Calculated properties

WZnMg2N4 in Pmn2_1, no. 31 by r2SCAN+rVV10 => density ρ 5.86 g/cc, decomposition energy (negative if stable) 5 meV per atom, atomization energy per atom 4.99 eV/atom
LaSr3H9 in P3m1, no. 156 by r2SCAN => density ρ 3.49 g/cc, atomization energy per atom 2.99 eV/atom
Mg4Ge2Te3 in P6_3/mmc, no. 194 by r2SCAN+rVV10 => formation enthalpy -0.62 eV/atom
Na6SbAsO6 in Fmm2, no. 42 by r2SCAN => density ρ 3.48 g/cc, decomposition energy (negative if stable) 0 meV per atom, atomization energy per atom 3.78 eV/atom
RhCdO3 in R-3, no. 148 by r2SCAN => incompressibility 160 GPa
BaSi2-type barium digermanide by r2SCAN => average volume per atom 30.6 Å³/atom; vs observed: BaGe2 (I41/amd): volume 27.93 Å³/atom (diffraction)
Al9Co2Ba in P6/mmm, no. 191, (10-10) facet, no spin by r2SCAN => surface formation energy 1.38 J/m²
dimorphite (As4S3) in Pnma by r2SCAN+rVV10 => density ρ 3.60 g/cc, decomposition energy (negative if stable) 14 meV per atom, atomization energy per atom 3.19 eV/atom; vs observed: density 3.58 g/cm³ (dimorphite)
CaZn2N2 in P-3m1 by r2SCAN => incompressibility 135 GPa
HgSc3C in Pm-3m, no. 221 by r2SCAN => shear modulus 68 GPa, E-modulus 167 GPa
TiLa2N3 in C2/c, no. 15, (11-1) facet by r2SCAN => surface formation energy 1.19 J/m²
Sb2P4O15 in P-3, no. 147 by G0W0 from r2SCAN => bandgap calculated with G0W0 4.93 eV
Cu7Mn in Fm-3m, no. 225 by r2SCAN => maximum local moment m_max 3.89 μ_B, magnetisation μ_0M 0.00 T, spin polarization ratio at the Fermi energy (absolute value) 0.00 %, energy change from FM to the most stable non-FM ordering -39 meV per magnetic atom
L12 Ru3Nb by r2SCAN => incompressibility 288 GPa
InTm2Si2 in P4/mbm, no. 127, (310) facet by r2SCAN => surface formation energy 1.07 J/m²
Y5Te4Se4 in C2/m, no. 12, (001) facet by r2SCAN+rVV10 => surface formation energy 0.22 J/m²
HfLuLaCaO6 in Pc, no. 7 by r2SCAN => formation enthalpy -3.71 eV/atom
MgAl2Se2S2 in R-3m by HSE06+D3 => calculated energy gap 3.27 eV
Rh7Hf6As3Te4 in R3, no. 146, (01-12) facet by r2SCAN (remark: may be polar) => surface formation energy 1.46 J/m²
BeSe (beryllium selenide) in P6_3mc, no. 186, (21-30) facet by r2SCAN+rVV10 => surface formation energy 0.67 J/m²
VMg4O5 in R-3m, no. 166 by r2SCAN => total magnetic moment per atom 0.00 Bohr magnetons per atom
NaMgPO4 in Pnma by r2SCAN => shear modulus 51 GPa, E-modulus 131 GPa
KZn7Pd7NbF48 in P1 by PBEsol => formation enthalpy -1.84 eV/atom
GaTeI in Pnma, no. 62 by QSGW with the vertex => vertex-corrected QSGW band gap 3.05 eV, lowest direct QP bandgap (QSGW incl. vertex correction) 3.05 eV
RhSc3S6 in R3, no. 146 by G0W0 from r2SCAN, before the exciton => calculated QP gap E_g (G₀W₀, no e–h interaction) 1.86 eV
Ga4Zn2Ir2Co3 in P-3m1, no. 164, (01-13) facet, no spin by PBEsol => surface formation energy 1.60 J/m²
Y2BaS4 in Pnma, no. 62 by r2SCAN+rVV10 => incompressibility 66 GPa
In7Zn18Au28Li3 in R3, no. 146 by r2SCAN => average volume per atom 16.9 Å³/atom
Cu2Y2O5 in Pnma, no. 62 by r2SCAN+U => average volume per atom 13.8 Å³/atom; vs observed: volume 13.77 Å³/atom (diffraction)
AcI3 (actinium iodide) in P2_1/m, no. 11 by r2SCAN+rVV10 => shear modulus 8 GPa, E-modulus 20 GPa
Al2La3N3 in I4/mmm, no. 139 by r2SCAN => total magnetic moment per atom 0.00 Bohr magnetons per atom
V3In2Cl8 in P6_3mc, no. 186 by r2SCAN+rVV10 => calculated energy gap 1.44 eV